First-principles data

We ran optB88-vdW on Ti2GaN (space group No. 160) and found that its computed band gap is 0.00 eV.

When scheelite-type ScVO4 (space group I41/a) (+2% biaxial strain in the (110) plane) is calculated with DFT-LDA, the computed smallest direct gap is 2.098 eV. Experiment gives unstrained ScVO4 (I41/amd) an optical gap of 3.49 eV (77 K, lowest band of the luminescence excitation spectrum).

When ordered Cd0.125Zn0.875Se0.25Te0.75 (space group No. 25) is calculated with r2SCAN meta-GGA, the longest distance from Cd to its first shell of neighbours is 2.782 Å.

When CdIn2O4 (space group P-42m) is calculated with DFT-LDA, the volume is 16.6 Å³ per atom. As measured, CdIn2O4 (Fd-3m) has a volume of 13.75 Å³/atom (diffraction).